crystal & symmetry & system & functional & remark & result & measured \\
\hline
LaHfNO2 & Pmma & - & r²SCAN & - & largest N–ligand distance in the first coordination shell 2.048 Å & - \\
LaZrN2 & R-3m & +2.25% biaxial strain in the (0001) plane, other dimensions held & r²SCAN & - & average nearest-neighbor distance 2.415 Å; minimum first-shell distance around La 2.643 Å; largest La–ligand distance in the first coordination shell 2.643 Å & - \\
cubic perovskite LaCuO3 & - & - & vdW-DF-cx & - & theoretical band gap 0.00 eV & - \\
ReGe & P213 & - & HSE06 & doubtful: it includes the strain energy of another functional's geometry & ΔH_f 0.08 eV atom⁻¹ & - \\
PdNiCuSn & Pmmm & - & r²SCAN & - & ΔH_f -0.19 eV atom⁻¹ & - \\
FeBSi & C2/m & - & MACE-MPA-0 (machine-learned potential) & - & lowest optical phonon frequency at Γ (imaginary shown as negative) 132.4 cm^-1 & - \\
TaIrCo2 & Amm2 & - & MACE-MPA-0 (machine-learned potential) & - & V/N 13.3 A^3/atom & - \\
Bi3As5Te6 & Pm & (001) in-plane biaxial strain of +2% & r²SCAN & - & unit cell dimension a 7.366 Å; length of lattice vector b 4.267 Å; unit-cell edge length c 14.01 Å; density ρ 6.798 g/cm3; average nearest-neighbor distance 2.788 Å; minimum first-shell distance around Bi 2.807 Å & - \\
Sr2AuP & R3m & - & WC & doubtful: it includes the strain energy of another functional's geometry & ΔH_f -0.83 eV atom⁻¹ & - \\
Ba2SrRu3O9 & R-3m & P = 6 GPa & LDA & - & density of states within about 0.4 eV of the Fermi energy 0.583 states/eV per atom & - \\
Ti2SiPTe2 & P-4m2 & - & HSEsol & - & theoretical band gap 0.00 eV & - \\
BaRu2SiP & I4mm & - & HSE06 & - & V/N 19.8 A^3/atom & - \\
Ru4AuGa5 & P4/mmm & - & r2SCAN+SOC & - & density of states within about 0.2 eV of the Fermi energy 0.521 states/eV per atom & - \\
Zr2MnZn & P4/mmm & at 5 GPa & PBEsol & - & V/N 16.1 A^3/atom & - \\
LiYbAg2Sb2 & P-3m1 & -1.5% biaxial strain in the (0001) plane & SevenNet-l3i5 (machine-learned potential) & - & energy relative to the unstrained structure 2.822 meV atom⁻¹; average in-plane stress (tensile positive) -1.319 GPa & - \\
RbKBrI & P4/mmm & - & PBEsol & - & ΔH_f -1.73 eV atom⁻¹ & - \\
Cu3NO4 & P-3m1 & - & rev-vdW-DF2 & - & V/N 10.2 A^3/atom & - \\
PbCuF4 & C2/m & - & WC & doubtful: a missing or small moment may come from starting with too little spin, or none & largest atomic spin magnetic moment 0.000 Bohr magnetons & - \\
Ba6InBiSb & P-6 & - & PBEsol & - & density of states within about 0.2 eV of the Fermi energy 0.961 states/eV per atom & - \\
Ru3Cu4Co & Amm2 & with the lattice vectors of Ru3Rh4Co & r²SCAN & - & average nearest-neighbor distance 2.624 Å; average distance from the Cu site to its 12 nearest neighbors 2.669 Å & - \\
Ti2TaNbNi2Al10 & I4/mmm & - & r²SCAN & - & density ρ 5.186 g/cm3; average nearest-neighbor distance 2.679 Å; unit cell dimension a 5.362 Å; unit-cell edge length c 16.86 Å; average distance from the Ni site to its 12 nearest neighbors 2.737 Å & - \\
Ca2Pd3AgGa4 & P-4m2 & - & PET-OMAD-S (machine-learned potential) & - & V/N 18.8 A^3/atom & - \\
MnFe3Ni12 & P4/mmm & - & HISS & - & density of states within about 0.4 eV of the Fermi energy 0.134 states/eV per atom; spin polarization ratio near the Fermi energy 39.57 %; largest atomic spin magnetic moment 3.987 Bohr magnetons & - \\
BaSr3Pt4Te4 & C2/m & - & HSE06 & - & ΔH_f -1.29 eV atom⁻¹ & - \\
Sc2TaMn & Imm2 & - & r2SCAN+rVV10 & - & density of states within about 0.2 eV of the Fermi energy 0.777 states/eV per atom; avg. Fermi velocity v_F 2.983 10⁵ m/s & - \\
CB4Cl6O & R3m & - & LDA & - & theoretical direct gap E_g,dir 3.887 eV & - \\
BaCo2Ga2 & I4/mmm & - & PBEsol+DMFT & - & largest lasting magnetic moment of any d shell in the paramagnetic regime 0.188 Bohr magnetons; maximum instantaneous local moment of a d shell 1.419 Bohr magnetons; QP mass enhancement 1.361 & - \\
MnAl & P4/mmm & -1.5% uniaxial strain along [110] & BLYP & - & density of states within about 0.2 eV of the Fermi energy 0.532 states/eV per atom; avg. Fermi velocity v_F 4.794 10⁵ m/s; spin polarization ratio near the Fermi energy -37.58 %; largest atomic spin magnetic moment 2.206 Bohr magnetons & unstrained MnAl (τ, P4/mmm): ordered moment = 1.94 μB (for Mn) \\
YbScRh2Te2 & P-4m2 & (001) in-plane biaxial strain of -0.5% & r2SCAN-L & - & density of states within about 0.2 eV of the Fermi energy 0.565 states/eV per atom; energy relative to the unstrained structure 0.664 meV atom⁻¹; average in-plane stress (tensile positive) -0.844 GPa & - \\
Pt2Ni & Immm & spins alternating (001) planes & r²SCAN & - & density of states within about 0.4 eV of the Fermi energy 1.228 states/eV per atom; largest atomic spin magnetic moment 0.929 Bohr magnetons; E − E(FM start) 43.50 meV per Ni atom & - \\
epsilon-FeSi & P213 & at 12 GPa & PET-OMat-S (machine-learned potential) & without LO-TO splitting & maximum zone-center phonon frequency (no LO-TO splitting) 503 cm^-1 & FeSi (cubic B20, P213) at ambient pressure: highest zone-centre phonon = 454 cm⁻¹ (single crystal, 4 K, far-infrared reflectivity) \\
CoPdAu2In & P3m1 & uniaxial strain ∥ [0001]: +2% & AM05 & - & density of states within about 0.4 eV of the Fermi energy 1.034 states/eV per atom; largest atomic spin magnetic moment 1.868 Bohr magnetons & - \\